Calculated properties

LAK predicts that the Ga2In3As5 (1 0 0) surface in I-4m2 (t_film = 6.4 Å) has a calculated band gap of 0.7 eV.
PET-OMat-S (machine-learned potential) gives a neutral La-on-Fe antisite in LaFeSi in P4/nmm (24-atom cell, from the pure elements) a formation energy of 3.6 eV.
r²SCAN+rVV10 gives a sheet of Li4OI2 in I4/mmm (1 layer) an electron affinity of 1.1 eV.
SevenNet-l3i5 (machine-learned potential) predicts that the (110) surface of zinc-blende InSb in F-43m (14.1 Å film) has a surface energy per unit area of 0.3 J/m^2.
PBEsol predicts that Zn substituting for Al (next to 1 As, 1 P and 2 Sb) in Al5GaP2As3Sb in Cm (20% Zn) (remark: doubtful) has a calculated widest DOS gap near the Fermi level EF of 0.262 eV.
SevenNet-l3i5 (machine-learned potential) predicts that a lead-for-antimony substitution (PbSb) in trigonal caesium antimony bromide in P-3m1 (substitution level 1/4) has a ΔE_sub of -0.2 eV.
When Ba3SiO5 (I4/mcm) is measured, the volume is 16.62 Å³/atom (diffraction). SevenNet-l3i5 (machine-learned potential) predicts that tribarium silicate (Ba3SiO5) in I4/mcm has a mean atomic volume of 17 Å3/atom.
PBEsol gives a neutral vacancy on the silicon sublattice (VSi) (next to 5 Si and 5 W) in W3Ge2Si4 in Fmm2 (periodic cell with 27 atoms) an average outward breathing displacement of the defect's nearest neighbours of -0.010 angstrom and a displacement d_max of the most displaced host atom of 0.165 angstrom.